Simulation summary

Experiment gives Nb2O5 (α) an electron mass of 4 m_e (oxygen-deficient, n-type, Seebeck effect). With PBE+D3(BJ), we obtain for Nb2O5 [P21/m] (remark: doubtful) a mean electron effective mass of 1.02 electron masses.

With PBE+U, we obtain for Li2CoGe2O6 [Fdd2] a lattice constant a of 7.552 Å, a lattice constant b of 19.77 Å and a lattice constant c of 7.477 Å.

In experiments on unstrained Ge2N2O (Cmc21), the volume is 13.68 Å³/atom (diffraction). With PET-OMAD-S (machine-learned potential), we obtain for Ge2N2O [Cmc2_1] (+3% isotropic strain within the (001) plane) a volume of 14.5 Å³ per atom.

Calculations on molybdomenite (PbSeO3) with PET-MAD-S 1.6 (machine-learned potential) yield a shear modulus (Hill average) of 14.36 GPa, a Young's modulus (Hill average) of 38.96 GPa, a Poisson's ratio (Hill average) of 0.357, a longitudinal speed of sound in a polycrystal of 3.045 km/s, a transverse speed of sound in a polycrystal of 1.437 km/s and an elastic Debye temperature of 191.2 K.